Computed values

Calculations on HfSn2S5Se [P3m1] with PET-OMAD-S (machine-learned potential) (remark: doubtful: it includes the strain energy of another functional's geometry) yield an enthalpy of formation of -0.80 eV/atom. As measured, KI (Fm-3m) has a formation enthalpy of -327.9 kJ/mol (compiled standard enthalpy). Calculations on KI [Pm-3m] with SevenNet-l3i5 (machine-learned potential) yield an enthalpy of formation of -1.54 eV/atom. Calculations on PbSnAs2 [R3m] with rev-vdW-DF2 yield an enthalpy of formation of 0.07 eV/atom. Calculations on SiGeN2F2 [Cmmm] with PBE+D3(BJ) yield an enthalpy of formation of -1.12 eV/atom.